Computed values

We ran rVV10 on MnSb<sub>2</sub>Se<sub>4</sub> (C2/m, no. 12) (without spin polarization) and found that its atomic volume is 25.0 Å³/atom.
When ordered Si<sub>0.5</sub>Ge<sub>2.5</sub>N<sub>4</sub> (Pm, no. 6) is calculated with HSE06@PBE, the computed direct gap E<sub>g</sub>,dir is 4.041 eV.
When AuCsSe (Cmcm, no. 63) is calculated with PBE+SOC, the direction-averaged hole mass m<sub>h</sub> (harmonic mean) is 0.791 mₑ.
We ran r2SCANh on half-Heusler ScNiSb (F-43m) and found that its computed energy gap is 0.65 eV. When ScNiSb (F-43m) is measured, the band gap is 0.38 eV (Arrhenius fit of resistivity).